Computed values

NiPdCo2Ge4 (No. 6), +1.5% biaxial strain parallel to (001)
functional: PET-MAD-S 1.6 (machine-learned potential)
atomic volume: 13.9 Å^3/atom

MnBi (P63/mmc), spins alternating (0001) planes
functional: RPBE
net magnetic moment μ: 0.00 μB per atom
measured: MnBi (NiAs type, low-temperature phase, P63/mmc): saturation moment per atom 1.92 μB

scandium monocarbide (No. 225), lattice fixed to that of NbC
functional: PW91
calculated band gap: 0.00 eV
measured: unstrained ScC (Fm-3m): band gap 0 eV (a metal, no gap)

PbGe5C2 (P3m1), at 0.5 GPa
functional: rev-vdW-DF2
cell parameter a: 3.528 Å
c: 27.87 Å
density: 6.571 g cm⁻³
mean nearest-neighbour distance: 2.202 Å
shortest C–neighbor distance in the first coordination shell: 1.977 Å
largest C–ligand distance in the first coordination shell: 2.226 Å

SnGe (No. 186)
functional: PBEsol
B_0: 53 GPa

CuKSeO6 (No. 149), at 12 GPa
functional: mBJ
m_e*: 2.58 m_e

B6NSb5 (No. 156)
functional: LDA
ΔE_f: 0.55 eV/atom

Ge2SeTe (No. 123)
functional: LDA
ΔE_f: -0.10 eV/atom

Cr4CaS8 (No. 166), FM spin arrangement
functional: LDA
remark: doubtful
average DOS within approximately ±0.4 eV of the Fermi level: 0.552 states/eV per atom
spin polarization near E_F: 91.14 %

VTi2HfO8 (No. 3)
functional: PBE
net magnetic moment μ: 0.08 μB per atom

PtCdAs2 (No. 160), lattice fixed to that of MgPtAs2
functional: PBEsol
average DOS within approximately ±0.2 eV of the Fermi level: 0.543 states/eV per atom
Fermi-surface average of v_F: 5.946 10⁵ m/s

wurtzite SiGe
functional: PET-MAD-S 1.6 (machine-learned potential)
ΔE (vs. Cm phase): 25.21 meV/atom

beta-silicon nitride, +4.5% strain applied along the [11-20] axis
functional: PBE
uniaxial normal stress (compression negative): 14.39 GPa

SnSb2S2Te2 (No. 119)
functional: MACE-MPA-0 (machine-learned potential)
atomic volume: 28.9 Å^3/atom

Si5C3Ge2 (R3m)
functional: MACE-MPA-0 (machine-learned potential)
modulus of rigidity (Hill average): 41.68 GPa
Hill Young's modulus E_H: 110.2 GPa
C11: 139.6 GPa
C12: 55.00 GPa
C13: 85.25 GPa
C33: 254.0 GPa

NbAlAs2Cl2 (No. 10), at 8 GPa
functional: PBE+D3(BJ)
average DOS within approximately ±0.2 eV of the Fermi level: 0.459 states/eV per atom

1T-hafnium disulfide (No. 164), +0.5% biaxial strain parallel to (0001)
functional: PBE+D3(BJ)
energy relative to the unstrained structure: 0.326 meV/atom
half-trace of the in-plane stress tensor (compression negative): 0.833 GPa

CsRbHfI6 (F-43m)
functional: PBEsol
calculated E_g^dir: 1.997 eV

SnGeSi2O8 (No. 6)
functional: PBEsol
ΔE_f: -2.20 eV/atom

orthorhombic calcium chloride (No. 58)
functional: PBE
largest Cl–ligand distance in the first coordination shell: 2.773 Å

defect chalcopyrite cadmium gallium telluride
functional: PBE+D3
B_0: 28 GPa

rock-salt tin selenide (No. 225), -0.75% biaxial strain parallel to (001)
functional: LDA
calculated band gap: 0.00 eV
measured: unstrained SnSe (Pnma): band gap 0.9 eV (approximate)

MoWCo2O8 (No. 3), -1.2% strain applied along the [100] axis
functional: PBE
largest on-site spin moment: 2.547 μ_B
energy relative to the unstrained structure: 0.836 meV/atom
uniaxial normal stress (compression negative): -1.798 GPa

germanium dioxide (No. 20), +2% biaxial strain parallel to (001)
functional: r2SCAN
remark: doubtful
harmonic mean of the directional hole effective masses: 4.118 m_e

NiPtGeSi (No. 11), -1.5% biaxial strain parallel to (100)
functional: PBE
atomic volume: 14.4 Å^3/atom

InYAg2Te4 (No. 82)
functional: GW (G₀W₀@PBE)
calculated E_g^dir: 1.799 eV

Ni9PtCo2 (No. 123)
functional: WC
net magnetic moment μ: 0.77 μB per atom

Ge4OS3 (No. 6), -1.6% strain applied along the [010] axis
functional: LDA
calculated E_g^dir: 1.414 eV

AlSrSiH (No. 156)
functional: GW (G₀W₀@PBE)
calculated E_g^dir: 1.693 eV

Nb2Zr2HfN5 (No. 160)
functional: PBE
ΔE_f: -1.42 eV/atom

TlInS2 (R-3m)
functional: PBE0@PBE
calculated E_g^dir: 2.394 eV
measured: TlInS2 (layered, C2/c): smallest direct gap 2.58 eV (10 K, absorption and reflection spectroscopy)

gallium nitride, -1% strain applied along the [0001] axis
functional: PET-OMAD-S (machine-learned potential)
energy relative to the unstrained structure: 1.182 meV/atom
uniaxial normal stress (compression negative): -3.369 GPa